Simulation summary

## CeB6 [No. 221]
r2SCAN meta-GGA results
remark: without LO-TO splitting
top optical phonon: 1303 cm⁻¹
measured: highest zone-centre phonon 1271 cm⁻¹ (single crystal, 300 K, Raman scattering)

## VTi3Si8 [No. 25], on the lattice of HfTi3Si8
SCAN results
computed band gap: 0.00 eV

## Ga3PAs2 [Cm]
GFN1-xTB (tight binding) results
lowest optical phonon at the zone centre (negative if imaginary): 54.72 cm⁻¹

## PdAl [No. 166]
AM05 results
density of states within about 0.2 eV of the Fermi level: 0.274 states/eV per atom
mean Fermi velocity: 9.684 10⁵ m/s

## ordered AlP0.5Sb0.5 [No. 160], at 8 GPa
PBE+D3(BJ) results
remark: doubtful: the gap is so narrow that the bands may be crossed or inverted
computed smallest direct gap: 0.625 eV

## LaCrO3 [Pnma], spins ferromagnetic
DFT (PBE) results
net moment: 0.60 μB per atom

## PbSnSbCl [No. 160], +2% biaxial strain in the (0001) plane, other dimensions held
DFT (PBEsol) results
mean distance to the nearest neighbour: 3.077 Å
shortest distance from Cl to its first shell of neighbours: 3.119 Å
longest distance from Cl to its first shell of neighbours: 3.256 Å

## GaIn2BSb4 [No. 6]
DFT (PBEsol) results
computed band gap: 0.00 eV

## ordered Ga0.5Al0.5As0.25P0.75 [No. 42], +2% uniaxial strain along [010]
DFT (PBE) results
lattice constant a: 7.869 Å
lattice constant b: 8.029 Å
lattice constant c: 11.02 Å
density: 3.448 g/cm³
mean distance to the nearest neighbour: 2.400 Å
shortest distance from Ga to its first shell of neighbours: 2.390 Å

## ordered PbMo0.5W0.5O4 [No. 82], -3% uniaxial strain along [110], other dimensions held
DFT (PBEsol) results
energy relative to the unstrained cell: 6.538 meV/atom
uniaxial stress, positive in tension: -4.576 GPa

## ordered NbSeS0.5Te0.5, 2D slab, +2% uniaxial strain in its plane, at right angles to a shortest lattice vector, other dimensions held
DFT (PBEsol) results
mean distance to the nearest neighbour: 2.550 Å
height between the outermost atoms: 3.440 Å
shortest distance from Nb to its first shell of neighbours: 2.437 Å
longest distance from Nb to its first shell of neighbours: 2.820 Å

## ordered CuIn0.75Al0.25O2 [No. 10], at 6 GPa
r2SCAN meta-GGA results
volume: 12.3 Å³ per atom

## AlBAs2 [No. 160], +1.2% uniaxial strain along [1-100]
DFT (PBE) results
mean electron mass: 0.11 electron masses

## CaCl2 [No. 225]
HSE06@PBE results
computed smallest direct gap: 6.389 eV
measured: CaCl2 (Pnnm): band gap 10.5 eV (single crystal, XPS and quantum yield)

## PdNi [No. 166]
optB88-vdW results
remark: doubtful: it includes the strain energy of another functional's geometry
energy relative to the C2/m structure: 33.96 meV/atom

## Ru11Rh [No. 38], -1.2% biaxial strain in the (010) plane
r2SCAN meta-GGA results
longest distance from Rh to its first shell of neighbours: 2.724 Å
strain normal to the (010) plane: 0.803 %